How well do first-principles methods describe BaPr2ZnS5 (I4/mcm)?

### Volume
| source | value | notes |
|---|---|---|
| r2SCAN | 23.92 Å³/atom | calculated |
| experiment | 23.47 Å³/atom | diffraction |